Computed values

We ran r2SCAN+SOC on SnIn2AgAu2 in P-4m2 and found that its cell volume per atom is 23.0 A^3/atom.
We ran HSE12s on MoW2TaP4 in Amm2 and found that its cell volume per atom is 14.5 A^3/atom.
When VMgLiO4 in Cmcm is calculated with DFT-r2SCAN, the cell volume per atom is 10.7 A^3/atom. Experiment gives it a volume of 10.80 Å³/atom (293 K, diffraction).
We ran r2SCAN+D3(BJ) on Li2NaRbSe2 in P4mm and found that its cell volume per atom is 24.0 A^3/atom.